Simulation summary

* FeF3 (space group I4_1/amd, #141): r2SCAN+U bulk modulus 116 GPa; vs observed: FeF3 (R-3c): bulk modulus = 12 GPa (powder, high-pressure energy-dispersive X-ray diffraction)
* Ag2Cu3O6 (space group P-1, #2): r²SCAN bulk modulus 67 GPa
* HfW4C5 (space group P6_3/mmc, #194): r²SCAN bulk modulus 367 GPa
* NaLi2TlCd4Co2S8 (space group P-3m1, #164): r²SCAN bulk modulus 50 GPa
* Lu4FeSbO10 (space group Pm, #6): r2SCAN+U bulk modulus 170 GPa
* V8ReGe (space group P2/m): PBEsol bulk modulus 214 GPa
* MgCo (space group P4/nmm, #129): r²SCAN bulk modulus 73 GPa
* CdGaBiSe (space group P3m1, #156): r2SCAN+D4 bulk modulus 47 GPa
* MnPd7Be8 (space group Pm-3m): r²SCAN bulk modulus 169 GPa
* CrVO4 (space group P4_1, #76): r2SCAN+U bulk modulus 142 GPa; vs observed: CrVO4 (orthorhombic CrVO4-type (phase III), Cmcm): bulk modulus = 63 GPa (300 K, high-pressure powder XRD)
* VO2 (space group P4/nmm, #129): r2SCAN+U bulk modulus 75 GPa; vs observed: VO2 (monoclinic M1, P21/c): bulk modulus = 194 GPa (single crystal, 300 K, single-crystal XRD equation of state)
* MnRhIr (space group P4/mmm): r²SCAN bulk modulus 234 GPa
* TiMn2GaC2 (space group P6_3/mmc, #194): PBEsol bulk modulus 201 GPa
* InGaGe2Te (space group R3m, #160): r2SCAN+rVV10 bulk modulus 37 GPa
* MnCoIrSi (space group C2, #5): r²SCAN bulk modulus 193 GPa
* Ba2SrCu3O7 (space group Pmmm, #47): r²SCAN bulk modulus 117 GPa
* FeIr4Al3 (space group P4/mmm, #123): r²SCAN bulk modulus 252 GPa
* Li2Ba2B15 (space group P4/mmm): r²SCAN bulk modulus 148 GPa
* Ta2O3 (space group P4/m, #83): r2SCAN+rVV10 bulk modulus 244 GPa
* Ba6Si2OS (space group C2/m): r2SCAN+rVV10 bulk modulus 32 GPa
* Zn7Fe22O40 (space group Cm, #8): r2SCAN+U bulk modulus 170 GPa
* Zr4Ru (space group I4/m, #87): r²SCAN bulk modulus 113 GPa
* CaBe2As2 (space group P-3m1): r²SCAN bulk modulus 75 GPa
* MnFeAl2 (space group I-4m2): r²SCAN bulk modulus 126 GPa
* CrRhSbO6 (space group P4_2nm, #102): r2SCAN+U bulk modulus 233 GPa
* chalcopyrite AgAlTe2: r²SCAN bulk modulus 47 GPa
* KBa5Hf4OsReO18 (space group P2/m): r²SCAN bulk modulus 177 GPa
* Nb6Mn6ZnGaSi4 (space group C2/m): r²SCAN bulk modulus 160 GPa
* LuCu7O12 (space group Im-3): r2SCAN+U bulk modulus 206 GPa
* CuAlO3 (space group Fddd): r2SCAN+U bulk modulus 161 GPa
* VCrAl4 (space group C2, #5): r²SCAN bulk modulus 100 GPa
* Sr2TiReO6 (space group Fm-3m, #225): r²SCAN bulk modulus 193 GPa